| crystal | space group | system | functional | remark | result | experiment |
|---|---|---|---|---|---|---|
| trilayer nickelate La₄Ni₃O₈ | - | - | r2SCAN+U | - | volume 13.9 Å^3/atom | volume 13.72 Å³/atom (diffraction) |
| Sr₂PdO₃ | Immm | (001) surface plane | r2SCAN+rVV10 | - | surface energy 0.89 J m⁻² | - |
| Ba6IrO8 | Fm-3m | - | HSE06 | - | calculated direct band gap 1.68 eV | - |
| RhPt4 | I4/m | (101) surface | r²SCAN | - | electron work function 5.07 eV | - |
| BeInAlSiP4 | I-4 | (001) surface | r²SCAN | - | surface energy 1.09 J m⁻² | - |
| MgCd3O4 | Pmn21 | - | r²SCAN | - | B_0 111 GPa | - |
| Nb₃SeS₄ | R3m | - | r²SCAN | - | formation energy from the elements -1.26 eV per atom | - |
| MgNb12InSi4C6 | P-6 | - | r²SCAN | - | formation energy from the elements -0.54 eV per atom | - |
| Fe₇Al | I4/mmm | (110) surface plane | r²SCAN | - | surface energy 2.35 J m⁻² | - |
| Co₃Cu | R-3m | (0001) surface plane, slab: large | r²SCAN | - | hydrogen adsorption energy calculated with the r²SCAN functional -0.40 eV; sulfur adsorption energy calculated with the r²SCAN functional -1.37 eV; r2SCAN-calculated ΔΔE_ads(H − S) 0.97 eV | - |
| AgGaSi₃H₂Cl₃ | P-1 | - | HSE06 | - | hole Fermi surface complexity factor (HSE06) 3.7; HSE06 hole effective mass along the lightest direction 0.30 m_e; smallest HSE06 direct gap between the top two valence bands near the band edge 0.04 eV; assured hole Fermi surface complexity factor (HSE06) 3.7; assured HSE06 hole DOS effective mass 1.27 m_e | - |
| Sm12ScPd11AgSn11 | Amm2 | - | r²SCAN | - | volume 22.7 Å^3/atom | - |
| ZnAl₂GeN₄ | Pmn2₁ | (010) surface plane | r²SCAN | - | surface energy 1.98 J m⁻² | - |
| Ti₂Ru₃Sb | P-3m1 | - | r²SCAN | - | B_0 212 GPa | - |
| InAlN₂ | Pna2₁ | - | r²SCAN | - | shear modulus 90 GPa; elastic modulus 230 GPa | - |
| Cs₂Rb₆K₆Si₄Te₃F₂₄ | I4mm | - | HSE06 | - | calculated VBM–CBM gap 2.94 eV | - |
| Ni₁₂O₁₃ | C2/m | - | r2SCAN+U+rVV10 | - | magnetic moment 0.00 Bohr magnetons per atom | - |
| Ti₂PSe₂ | R-3m | - | PBEsol | - | formation energy from the elements -1.19 eV per atom | - |
| Sr₂Ta₂O₇ | Cmc2₁ | (010) surface plane | r2SCAN+rVV10 | - | ionisation energy 6.82 eV | - |
| CrSi₂P₄ | R3m | - | HSE06 | - | calculated VBM–CBM gap 0.86 eV | - |
| CoMnV₅N₇ | P3m1 | neutral vacancy on the nitrogen sublattice, N-rich chemical potentials | r²SCAN | - | defect formation enthalpy ΔH_f 0.96 eV | - |
| La₆CrO₁₂ | R-3 | - | r²SCAN | - | mass density 6.02 g/cm³; energy relative to the most stable decomposition products 136 meV/atom; cohesive energy per atom 6.46 eV per atom | - |
| BeGaSiN₃ | C222 | - | r²SCAN | - | B_0 225 GPa | - |
| Th₂As₂S | Pnma | - | r2SCAN+rVV10 | - | shear modulus 41 GPa; elastic modulus 106 GPa | - |
| SrMg₂N₂ | P-3m1 | - | HSE06 | - | calculated VBM–CBM gap 2.91 eV | - |
| Ag3TaS4 | I-42m | - | r²SCAN | - | calculated VBM–CBM gap 1.39 eV | - |
| KPtGa₂ | P2₁/c | (100) surface plane | r2SCAN+rVV10 | - | surface energy 0.62 J m⁻² | - |
| Ca₇Sc₂O₁₀ | Cmcm | (130) surface plane | r²SCAN | - | surface energy 0.85 J m⁻² | - |
| Cs2CaSiTe4 | I-42m | (110) surface | HSE06, as a correction to r2SCAN+rVV10 | about 2.1 eV more on a face of like energy | ionisation potential at the HSE06 level 3.73 eV; EA (HSE06, most stable surface) 1.27 eV | - |
| InGeSiAs | Cc | - | r²SCAN | - | volume 25.0 Å^3/atom | - |
| GdFeIn₁₂Se₂₁ | P1 | (011) surface plane | r2SCAN+rVV10 | - | surface energy 0.43 J m⁻² | - |
| CsTi₂As₂O | Amm2 | - | r²SCAN | the magnetic order is undecided | magnetic moment 0.09 Bohr magnetons per atom | - |